[OFR2] Mg₄La₂PtPd (space group Amm2), Lu on the La site (next to 10 Mg and 3 Pd), 1/6 substitution: DOS within ~0.4 eV of E_F = 0.570 states/eV per atom
[r²SCAN] NbIr₃ (space group R3̄m): lattice parameter a = 5.515 Å, unit-cell parameter c = 6.752 Å, crystallographic density D_x = 18.75 g/cm³, mean distance to the closest neighbouring atom = 2.757 Å, mean interatomic distance between niobium and its 12 nearest neighbouring atoms = 2.757 Å; vs experiment: NbIr3 (L12, Pm-3m): density 18.8 g/cm³
[HSE12s] NbB (space group I4₁/amd): DOS within ~0.4 eV of E_F = 0.228 states/eV per atom
[r²SCAN] VNiGa (space group I4mm), neutral Ni vacancy, periodic cell with 27 atoms: DOS within ~0.4 eV of E_F = 0.713 states/eV per atom
[rVV10] ZrBrCl (space group R3m), isolated sheet, number of layers: 2 (remark: doubtful): VBM depth below vacuum = 4.26 eV
[r2SCAN+D3(BJ)-ATM] triclinic BiTaO₄, Hf on the Bi site (site 2 of 2), 1/4 substitution: total spin magnetic moment of the cell = 1 μ_B, maximum atom-resolved spin moment = 0.166 μ_B
[PET-OMat-S (machine-learned potential)] Nb₄Ru₅Co (space group C2/m), (100) face, 13.3-Å-thick slab: surface energy σ = 2.44 J m⁻²
[MACE-MPA-0 (machine-learned potential)] Ti₆TlSnC₂ (space group Fm3̄m): formation enthalpy = -0.55 eV atom⁻¹
[BEEF-vdW] Ba₂CuGa₃Ge₄ (space group P4̄m2), La on the Ba site, doped with 10% lanthanum (remark: doubtful): DOS within ~0.4 eV of E_F = 0.286 states/eV per atom
[GAM] MgCu₂SiS₄ (space group Pmn2₁), Mo on the Mg site, 1/4 substitution: total spin magnetic moment of the cell = 1.999 μ_B, maximum atom-resolved spin moment = 1.579 μ_B
[r²SCAN] TlNiGaF₆ (space group P312) (remark: doubtful): hole effective mass (harmonic mean over directions) = 6.860 m_0
[r2SCAN0] InGaZnO₄ (space group R3m): theoretical maximum bandgap in the neighbourhood of the Fermi energy = 4.213 eV, theoretical energy separation between the highest filled and lowest empty states = 4.213 eV; vs experiment: InGaZnO4 (R-3m): band gap 3.27 eV (powder, optical gap)
[GGA-PBEsol] ordered BaGa₁.₅Al₀.₅ (space group Fmmm), Zr on the Ba site (next to 4 Al and 8 Ga), 1/8 substitution: energy of substitution = 1.27 eV
[HSE] A15 Ta₃Sn, Ni on the Sn site, 1/8 substitution: DOS within ~0.4 eV of E_F = 0.823 states/eV per atom
[GGA-PBEsol] Cd2Zn3Te5 (space group Cm), neutral Te vacancy (site 4 of 5), 30-atom cell, from the pure elements: defect formation enthalpy ΔH_f = 2.83 eV
[rVV10] Hf2ZrNb2S10 (space group P3m1), Bi substituting for Nb (site 1 of 2), 1 in 6: DOS within ~0.4 eV of E_F = 0.377 states/eV per atom
[r2SCAN+rVV10] ZrIrSn (space group P6̄2c), Pt on the Ir site (10-fold site), 1/12 substitution: DOS within ~0.4 eV of E_F = 0.319 states/eV per atom
[r²SCAN] Al₂SnTe (space group I4̄2d), neutral Sn vacancy, 32-atom supercell, elemental reference states: defect formation enthalpy ΔH_f = 3.01 eV
[r²SCAN] SrAgAuSiTe₃Se (space group P1): mean interatomic distance between gold and its 5 nearest neighbouring atoms = 2.940 Å
[GGA-PBEsol] MgCd2S2Se (space group Imm2), (100) surface, 8.3 Å film: surface energy σ = 0.45 J m⁻²
[vdW-DF-cx] YZrCu₄Si₄ (space group P4/mmm): DOS within ~0.4 eV of E_F = 0.220 states/eV per atom
[r²SCAN] YRhSb (space group F4̄3m), (110) face, 6.9-Å-thick slab: DOS within ~0.2 eV of E_F = 0.793 states/eV per atom
[r²SCAN] TiPdNiSn (space group F4̄3m), (110) face, 4.4-Å-thick slab: DOS within ~0.2 eV of E_F = 0.880 states/eV per atom
[MACE-MPA-0 (machine-learned potential)] SnGeSeTe (space group Cm), Sb on the Se site, 1/9 substitution (remark: doubtful): energy of substitution = 0.99 eV